DFT results

Formula	Symmetry	Case	Theory	Remark	Result	measured
Ru-Ni-Al compound RuNiAl$_{2}$	#123	(110) slab, film thickness 4.2 Å	vdW-DF-cx	-	work function 4.69 eV	-
GaAl3Sb4	Pm	-	r2SCAN	-	lattice constant a 7.171 Å; lattice constant b 4.353 Å; lattice constant c 7.530 Å; density 4.505 g/cm³; mean distance to the nearest neighbour 2.667 Å; β of the conventional cell 90.01 °	-
Ga1 In1 S1 Se1	-	neutral vacant gallium site in a sheet, periodic cell with 36 atoms	vdW-DF-C09	doubtful	work function 5.65 eV	-
zinc-blende SiGe	-	(110) slab, 3.9 Å thick hydrogen-passivated film	PBE+D2	-	ionization potential 4.99 eV	-
magnesium aluminum niobium oxide Mg$_{4}$AlNbO$_{8}$	#82	-	HSE06@PBE	-	calculated widest gap near the Fermi level 5.166 eV; calculated gap between filled and empty levels 5.166 eV	-
PbBr2	Pnma	sheet, 2 layers	rev-vdW-DF2	-	cleavage energy 0.16 J/m²	-
rutile germanium oxide	#136	(100) slab, film thickness 4.4 Å	PBEsol	-	mean distance to the nearest neighbour 1.822 Å; distance between the film's outermost nuclei 4.114 Å; shortest distance between two atoms 1.820 Å	-
Ge1 O4 Sn1	#65	(100) slab, film thickness 12.9 Å	HSE06@PBE	-	calculated smallest direct gap 2.370 eV	-
Bi1 Sb1 Se3	-	magnesium dopant on a bismuth site in a sheet, site fraction 1/4	MACE-MPA-0 (machine-learned potential)	-	substitution energy -1.57 eV	-
Co-Ag-Al compound CoAgAl	#156	-	PBEsol	-	net magnetic moment 0.37 μB per atom	-
L10 MgIn	-	-	PBE	-	lattice constant a 3.271 Å; lattice constant c 4.361 Å; density 4.952 g/cm³; mean distance to the nearest neighbour 3.179 Å; shortest distance between two atoms 3.179 Å	a = 4.58 Å (L1_0, face-centred tetragonal cell)
magnesium zinc oxide Mg$_{2}$ZnO$_{3}$	#10	neutral vacant oxygen site (site 4 of 4), 48-site supercell, all Δμ = 0 relative to the elemental phases	SevenNet-0 (machine-learned potential)	-	formation energy 6.13 eV	-
cobalt nickel arsenide CoNiAs$_{2}$	#58	(001) slab, film thickness 5.4 Å	PBE	-	work function 4.86 eV	-
Au-Ag compound Au$_{2}$Ag	#164	(11-20) slab, film thickness 4.3 Å	PBE	doubtful: it includes the strain energy of another functional's geometry	surface energy 0.91 J/m²	-
gold chromium oxide AuCrO$_{2}$	#166	(11-20) slab, film thickness 7.6 Å	vdW-DF-C09	doubtful: the gap is so narrow that the bands may be crossed or inverted	calculated band gap 0.10 eV	-
yttrium indium aluminum nitride Y$_{3}$In$_{2}$Al$_{3}$N$_{8}$	#8	-	PBEsol	-	hole mass (harmonic mean over directions) 0.657 m_e	-
HgZn2Te3	P3m1	(11-20) surface, 6.6 Å film	PBEsol	-	electron affinity 3.77 eV	-
CuZr2	C2/m	-	PBEsol	-	volume 18.8 Å³ per atom	CuZr2 (I4/mmm): volume = 19.33 Å³/atom (diffraction)
tantalum tungsten sulfide TaWS$_{4}$	#187	arsenic dopant on a sulfur site (next to 3 Ta), site fraction 1/16	rev-vdW-DF2	-	substitution energy 2.39 eV	-
gallium aluminum nitride GaAlN$_{2}$	#156	neutral vacant gallium site, periodic cell with 36 atoms	PBE	-	mean outward shift of the defect site's first shell of neighbours 0.165 Å; largest shift of a host atom 0.185 Å	-
ReVS3Te	Pmn21	sheet, 1 layer	SCAN	doubtful	ionization potential 4.77 eV	-
Ge2 Si1	#119	tin dopant on a germanium site (next to 4 Ge), site fraction 1/20	LDA	-	substitution energy 0.31 eV	-
Ga8PN7	Fm-3m	-	LDA	doubtful: it includes the strain energy of another functional's geometry	formation energy -0.11 eV per atom	-
zirconium niobium nitride ZrNbN$_{2}$	#51	oxygen dopant on a nitrogen site (next to 2 Nb and 4 Zr), with 25% oxygen	PBE	-	density of states within about 0.4 eV of the Fermi level 0.310 states/eV per atom	-